DFT results

With GFN1-xTB (tight binding), we obtain for SiC in P-6m2 (at 2 GPa) an average volume per atom of 14.7 A^3/atom. In experiments on SiC (R3m) at ambient pressure, the volume is 10.33 Å³/atom (diffraction).
Calculations on monoclinic BeCaSe₂ in No. 8 with r2SCAN meta-GGA yield an average volume per atom of 23.2 A^3/atom.
With PET-MAD-S 1.6 (machine-learned potential), we obtain for tetragonal CaSrF₄ in No. 141 an average volume per atom of 14.8 A^3/atom.
Calculations on tetragonal PtPd₂Nb in No. 139 with DFT (PBEsol) yield an average volume per atom of 15.1 A^3/atom.
With PET-OMat-S (machine-learned potential), we obtain for rock-salt CdSe an average volume per atom of 23.7 A^3/atom. When CdSe (P63mc) is measured, the volume is 28.05 Å³/atom (diffraction).
Calculations on trigonal Y₃Sb₂Te in No. 164 with HSE06 hybrid DFT yield an average volume per atom of 29.5 A^3/atom.
With HSE06 hybrid DFT, we obtain for tetragonal ScAuTe₂ in No. 122 an average volume per atom of 33.2 A^3/atom.
With DFT (PBEsol), we obtain for Pt5Zn in P4/mmm an average volume per atom of 14.7 A^3/atom.